Computed values

Calculations on cinnabar-type HgTe ((0001) biaxial strain, ε = +1.5%) with PBE+D3 yield a calculated band gap of 0.22 eV. In experiments on unstrained HgTe (F-43m), the band gap is 0.0 eV (300 K).
With r²SCAN, we obtain for Au1 Co1 Nb1 Y1 (Amm2, #38) (+0.75% strain applied along the [001] axis) a largest Y–ligand distance in the first coordination shell of 2.838 Å and a ⟨ε_⊥⟩ of -0.241 %.
Calculations on ordered WS1.75Se0.25 (P3m1, #156) (under biaxial strain of +2.4% in the (0001) plane, other dimensions fixed) with PBE+D3(BJ) (remark: doubtful) yield a relative permittivity ε_r (electronic contribution, averaged over directions) of 12.02.
Calculations on Co4 Cu1 Ni3 (Pmmm, #47) (+3% strain applied along the [010] axis) with optB86b-vdW yield a calculated band gap of 0.00 eV.
With PW91, we obtain for Cl1 Mn2 P1 (P3m1, #156) (moments aligned ferromagnetically) a D(E) averaged from about 0.2 eV below to about 0.2 eV above E_F of 0.754 states/eV per atom, a mean Fermi velocity ⟨v_F⟩ of 1.763 10⁵ m/s, a spin polarization near the Fermi level of -48.51 % and a highest spin magnetic moment among all atomic sites of 3.818 Bohr magnetons.
With MACE-MPA-0 (machine-learned potential), we obtain for gamma-Ca3P2O8 a volume of 11.9 Å^3/atom. As measured, Ca3P2O8 (R-3m) has a volume of 11.42 Å³/atom (diffraction).
With PBE, we obtain for anti-K2NiF4-type Sr4P2O ((001) biaxial strain, ε = +4.5%) a m_h* (harmonic average over directions) of 0.480 m_0 and a half-trace of the in-plane stress tensor (compression negative) of 4.043 GPa.
Calculations on Hg5 S7 Se1 Zn3 (P3m1, #156) with PET-OMat-S (machine-learned potential) yield an elastic tensor component C44 of 18.31 GPa, a Voigt-Reuss-Hill Poisson ratio ν_VRH of 0.336, an aggregate compressional wave velocity V_P of 3.524 km/s, an aggregate shear-wave velocity V_S of 1.750 km/s and a Debye temperature from elastic constants of 200.6 K.
With PBEsol, we obtain for half-Heusler ThPtSn a Voigt-Reuss-Hill Poisson ratio ν_VRH of 0.332, an aggregate compressional wave velocity V_P of 3.909 km/s, an aggregate shear-wave velocity V_S of 1.961 km/s and a Debye temperature from elastic constants of 222.6 K.
Calculations on antiperovskite Gd3AlC ((001) biaxial strain, ε = +1%) with LDA yield a D(E) averaged from about 0.2 eV below to about 0.2 eV above E_F of 0.522 states/eV per atom, a spin polarization near the Fermi level of -19.31 % and a highest spin magnetic moment among all atomic sites of 6.954 Bohr magnetons.
Calculations on Mg2 N4 Si1 Sn1 (I-4, #82) ((001) biaxial strain, ε = -1%) with HSE06@PBE yield a calculated minimum direct band gap of 3.697 eV.
Calculations on Hf1 Si4 Ti2 Zr1 (Pmmm, #47) (at the lattice parameters of HfTi2VSi4) with r²SCAN yield a D(E) averaged from about 0.2 eV below to about 0.2 eV above E_F of 0.481 states/eV per atom.